Q: What does DD-r2SCANH+SOC give for monoclinic Ca2 La1 O6 Ta1 (C2/m, #12) (sheared by +3.38% between the [100] and [010] axes)?
A: The calculated smallest direct gap is 6.154 eV.

Q: What does OFR2 give for orthorhombic Al6 As5 P1 (C222, #21) ((001) plane strained biaxially by +0.75%)?
A: The calculated smallest direct gap is 1.485 eV.

Task: estimate the r2SCAN+rVV10 result for tetragonal As1 Ba1 F1 Zn1 (P4/nmm, #129) (fixed SrZnAsF cell).
Answer: calculated smallest direct gap 0.525 eV

Task: estimate the HSE06+D3(BJ) result for monoclinic Al2 Br1 I1 (C2/m, #12).
Answer: calculated smallest direct gap 1.291 eV and harmonic average of the effective mass of holes over crystal directions 0.337 m_0

Q: What does DFT-HSE06 give for trigonal Cs1 I1 O6 Pt1 (P312, #149)?
A: The calculated smallest direct gap is 3.789 eV.

Q: What does SCAN+rVV10 give for tetragonal Ga4 Ge1 O4 (I4̄, #82)?
A: The calculated smallest direct gap is 1.343 eV.

Q: What does DFT-HSE06 give for cubic Al1 Ba2 O6 V1 (Fm3̄m, #225)?
A: The calculated smallest direct gap is 2.749 eV.

Task: estimate the GW (G0W0@r2SCAN) result for tetragonal SiS2 (I-42d) (+0.8% biaxial strain in the (001) plane).
Answer: calculated smallest direct gap 4.894 eV

Task: estimate the vdW-DF-cx result for cubic Mg3 N1 Sb1 (Pm3̄m, #221) ((001) plane strained biaxially by +0.8%).
Answer: calculated smallest direct gap 1.008 eV
As measured, Mg3 N1 Sb1 (Pm-3m) has a smallest direct gap of 1.3 eV (film, 295 K, optical absorption onset).

Q: What does DFT-HSE06 give for monoclinic Br2 Ca1 H4 S2 (C2/m, #12)?
A: The calculated smallest direct gap is 5.394 eV.

Task: estimate the DFT-HSE06 result for monoclinic Al1 Bi2 F1 O4 (C2/m, #12).
Answer: calculated smallest direct gap 4.287 eV

Task: estimate the GLLB-SC result for wurtzite beryllium telluride (P = 2 GPa).
Answer: calculated smallest direct gap 4.012 eV
When BeTe (zinc blende, F-43m) at ambient pressure is measured, the smallest direct gap is 4.1 eV (300 K, optical reflection).

Q: What does DFT (LDA) give for Al5AsSb4 (R3m) (+2% uniaxial strain along [1-100])?
A: The calculated smallest direct gap is 0.273 eV.

Q: What does LAK give for monoclinic Hg1 Se2 Zn1 (Cm, #8) (under uniaxial strain of +1% in the [001] direction)?
A: The calculated smallest direct gap is 0.669 eV.

Task: estimate the r2SCAN0 result for N3Cl (Cmc21).
Answer: calculated smallest direct gap 4.639 eV

Task: estimate the DD-PBE0 result for trigonal Li1 Na1 S4 Ta2 (P3̄m1, #164) ((0001)-plane biaxial strain: -1.5%, cell clamped out of plane).
Answer: calculated smallest direct gap 2.024 eV